Computed values

compound  space group  system  functional  remark  result  measured
In3AlSe6  R3  +1.5% biaxial strain in the (0001) plane  DFT (r2SCAN)  -  lattice strain Δd/d0 of the (0001) planes -1.167 %  -
Pb4S3Se  C2/m  -  DFT-PBEsol  -  GH 32.05 GPa; polycrystalline Young's modulus (Hill) 81.24 GPa; Hill-averaged Poisson ratio 0.268; aggregate compressional wave velocity VP 3.574 km s⁻¹; isotropic aggregate VS 2.014 km s⁻¹; θD from elastic constants 224.1 K  -
ZnWN2  P63/mmc  -  SevenNet-l3i5 (machine-learned potential)  -  lowest Γ-point phonon frequency excluding acoustic modes (imaginary reported as negative) -29.81 cm⁻¹  -
Tl3InP2Bi2  C2  -  r2SCAN+rVV10+SOC  -  D(E) averaged from about 0.2 eV below to about 0.2 eV above EF 0.083 states/eV per atom  -
MnHfF6  R-3  using the MnTiF6 cell parameters  DFT (r2SCAN)  -  lowest Γ-point phonon frequency excluding acoustic modes (imaginary reported as negative) 110.3 cm⁻¹  -
Na2AuH5  I4mm  -  hybrid DFT (HSE06)  -  ρ 4.064 g/cm^3; mean NN distance 1.890 Å; lattice parameter along the a axis 5.085 Å; c-axis length 7.836 Å; ⟨dNN⟩ (Na site, 10-fold coordination) 2.642 Å  -
ScCo2Ag  P4/mmm  -  HSE12s  -  net spin moment 0.63 Bohr magnetons per atom  -
Na2CuTaS4  I-42m  -  DFT (r2SCAN)  -  volume per atom 23.9 Å³ per atom  -
VNi2Si3  P-4m2  -  HISS  -  volume per atom 12.9 Å³ per atom  -
Rh2ZnIn  P4/mmm  -1% (110) biaxial strain  HISS  -  theoretical band gap 0.00 eV  -
Ru3CuAl4  Pmmm  -  DFT (r2SCAN)  -  volume per atom 13.2 Å³ per atom  -
Sr2RuH6  Fm-3m  +2% (001) biaxial strain  PET-MAD-S 1.6+D3(BJ) (machine-learned potential)  -  volume per atom 12.3 Å³ per atom  unstrained Sr2RuH6 (Fm-3m): volume = 12.19 Å³/atom (diffraction)
NaInRuH6  P312  -  DFT-PBEsol  -  effective mass of electrons 0.65 m_0  -
BiTeF  P63mc  -2% (0001) biaxial strain  PBE0-1/3+SOC  without LO-TO splitting  highest-frequency Γ mode without LO–TO splitting 229 cm⁻¹  -
Ba2CN2I2  C2/m  -  DFT (LDA)  -  theoretical band gap 3.39 eV  -
Ga3Sb3Te4Se2  P-1  using the Ga3Bi3Te4Se2 cell parameters  DFT (r2SCAN)  without LO-TO splitting  highest-frequency Γ mode without LO–TO splitting 137 cm⁻¹  -
Mg4GeSe3S2  Cm  -  WC  doubtful: it includes the strain energy of another functional's geometry  ΔE_mix vs. I4 Mg4GeS5 and I4 Mg4GeSe5 9.373 meV atom⁻¹  -
Pd3In  Pmmn  -  hybrid DFT (HSE06)  -  bulk elastic modulus 153 GPa  -
CdBiP  C2  -  DFT-PBEsol  -  bulk elastic modulus 32 GPa  -
Ni2Si3  P63/mmc  -  OFR2  -  formation energy -0.40 eV/atom  -
SrRu2P2  I4/mmm  -  hybrid DFT (HSE06)  doubtful: it includes the strain energy of another functional's geometry  formation energy -1.08 eV/atom  -
PbTiS2Se2  P3m1  -  r2SCAN-L  -  D(E) averaged from about 0.4 eV below to about 0.4 eV above EF 0.293 states/eV per atom  -
YLaPdCu  F-43m  -  SevenNet-0 (machine-learned potential)  -  formation energy -0.51 eV/atom  -
SiBiS3  P-31m  -  rVV10  -  elastic stiffness constant C13 10.92 GPa; elastic stiffness constant C33 32.71 GPa; elastic stiffness constant C44 5.93 GPa; Hill-averaged Poisson ratio 0.316  -